PET-OMat-S (machine-learned potential) run on tetragonal CuIr3Si4Zr2 (space group P-4m2) finished: incompressibility = 185 GPa
DFT-HSE06 run on trigonal Cu2GeSb2Sr (space group P-3m1), on the lattice of SrCu2SnSb2 finished: incompressibility = 41 GPa
DFT (LDA) run on Pd6NiBi (space group P4/mmm) finished: incompressibility = 190 GPa
DFT-r2SCAN run on Fe7Pt (space group Pmmm), on the lattice of Fe7Ni finished: incompressibility = 249 GPa
PET-OMat-S (machine-learned potential) run on hexagonal Ga2Hf6Ni (space group P-62m) finished: incompressibility = 115 GPa
PET-MAD-S 1.6 (machine-learned potential) run on tetragonal AgCu2Sc2 (space group I4/mmm) finished: incompressibility = 88 GPa
DFT-PBEsol run on HfTi2C4 (space group Immm) finished: incompressibility = 266 GPa
SevenNet-l3i5 (machine-learned potential) run on tetragonal AuTi4Tl3 (space group P4/mmm) (remark: doubtful: it relaxed to a cell whose proportions differ from the given one's by over 8%) finished: incompressibility = 95 GPa
PET-OMat-S (machine-learned potential) run on Ti2AlC MAX phase (space group P63/mmc) finished: incompressibility = 135 GPa [expt.: bulk modulus = 144 GPa (polycrystal, ultrasonic speeds of sound)]
DFT-r2SCAN run on Mg5PdIn (space group P4/mmm) finished: incompressibility = 54 GPa
EAM (force field) run on tetragonal Cu4Ni (space group I4/mmm) finished: incompressibility = 133 GPa
EAM (force field) run on L12 CoNi3 (space group Pm-3m) (remark: doubtful: the cell is unstable against strain in DFT) finished: incompressibility = 180 GPa
DFT-PBEsol run on monoclinic AlGaNi2Sn (space group P21/m) finished: incompressibility = 130 GPa
DFT-r2SCAN run on Cs2SnCl5Br (space group I4mm) finished: incompressibility = 12 GPa
DFT-PBEsol run on monoclinic Lu2N4NbO2Ta (space group Pm) finished: incompressibility = 179 GPa
DFT-r2SCAN run on trigonal Fe2In (space group P-3m1), on the lattice of Fe2Al finished: incompressibility = 283 GPa
PET-MAD-S 1.6 (machine-learned potential) run on LaB6 (space group Pm-3m) finished: incompressibility = 126 GPa [expt.: bulk modulus = 164 GPa (CaB6 type)]
DFT-r2SCAN run on tetragonal ZnZr5 (space group P4/mmm) finished: incompressibility = 95 GPa
DFT-PBEsol run on cubic BaBiCdNa (space group F-43m) finished: incompressibility = 26 GPa
DFT-r2SCAN run on trigonal Co2MoSi4W2 (space group P3m1) finished: incompressibility = 199 GPa
MACE-MPA-0+D3(BJ) (machine-learned potential) run on triclinic HgSeTeZn (space group P1), P1 order with 58% unlike pairs finished: incompressibility = 48 GPa
PET-OMat-S (machine-learned potential) run on orthorhombic BiCuHf2N4 (space group Cmcm) finished: incompressibility = 80 GPa
r2SCAN+D3(BJ) run on HfH2Se2 (space group C2/m) finished: incompressibility = 17 GPa
PET-OMAD-S (machine-learned potential) run on In5Te6 (space group C2/m) finished: incompressibility = 34 GPa
PET-MAD-S 1.6 (machine-learned potential) run on orthorhombic C2PtV5 (space group Immm) finished: incompressibility = 234 GPa
PET-OMat-S (machine-learned potential) run on tetragonal CoSn5U (space group P4/mmm) finished: incompressibility = 67 GPa
DFT-PBEsol run on Ta3Nb3Pt2 (space group Pmm2) finished: incompressibility = 233 GPa
SevenNet-0 (machine-learned potential) run on rhombohedral CMgTi2 (space group R3m) finished: incompressibility = 83 GPa
DFT-r2SCAN run on HgScAu (space group P-62m) finished: incompressibility = 101 GPa
DFT-PBEsol run on MgZrIrIn (space group F-43m) finished: incompressibility = 142 GPa
DFT-PBEsol run on monoclinic Al7Ba2GaIr2 (space group P2/m) finished: incompressibility = 62 GPa
DFT (LDA) run on rhombohedral F2HTl (space group R-3m) finished: incompressibility = 35 GPa